Calculated properties

At the PBEsol level, LiGaO2 [Pna21] shows a G (polycrystalline average) of 46.6 GPa, an isotropic modulus of elasticity E of 119 GPa, an aggregate Poisson's ratio of 0.280, an elastic stiffness c11 of 169 GPa, an elastic stiffness c12 of 70.0 GPa and an elastic stiffness c13 of 54.0 GPa.
According to vdW-DF3-opt2, β-tungsten oxide (W10O29) has a W spin moment of 0.00 μ_B.
At the HSEsol level, AlB2-type tantalum diboride shows an atomic volume of 8.9 Å3/atom. In experiments on TaB2 (P6/mmm), the volume is 8.93 Å³/atom (diffraction).
According to AM05, tarapacaite (potassium chromate) has a cell parameter a of 7.699 angstrom, a unit-cell parameter b of 5.967 angstrom and a cell parameter along the c axis of 10.520 angstrom. In experiments on K2CrO4 (Pnma), a = 5.92 Å (oP28, on the paper's own axes).